{"compound": "Ge", "space_group": "Cmmm", "method": "r2SCAN", "average volume per atom [A^3/atom]": 19, "measured": "Ge (Fd-3m): volume = 22.63 Å³/atom (298 K, diffraction)"}
{"compound": "orthorhombic CdBe2S2Se", "space_group": "Imm2, no. 44", "system": "ε_[100] = +0.8%, uniaxial", "method": "PET-OMAD-S (machine-learned potential)", "average volume per atom [A^3/atom]": 18}
{"compound": "tetragonal In2B3N5", "space_group": "I-4m2, no. 119", "system": "pressurized to 2 GPa", "method": "HSE06", "average volume per atom [A^3/atom]": 9}
{"compound": "cubic GeAs2", "space_group": "Pa-3, no. 205", "method": "LDA", "average volume per atom [A^3/atom]": 20}
{"compound": "rhombohedral CaPt5Bi6", "space_group": "R32, no. 155", "method": "PBEsol", "average volume per atom [A^3/atom]": 24}
{"compound": "Mg4SnZnO6", "space_group": "P-3m1", "method": "vdW-DF3-opt2", "average volume per atom [A^3/atom]": 11}
{"compound": "hexagonal Lu4SnN2S", "space_group": "P-6m2, no. 187", "method": "HSE06", "average volume per atom [A^3/atom]": 18}
{"compound": "TiZr2", "space_group": "I4/mmm", "method": "optB86b-vdW", "average volume per atom [A^3/atom]": 21}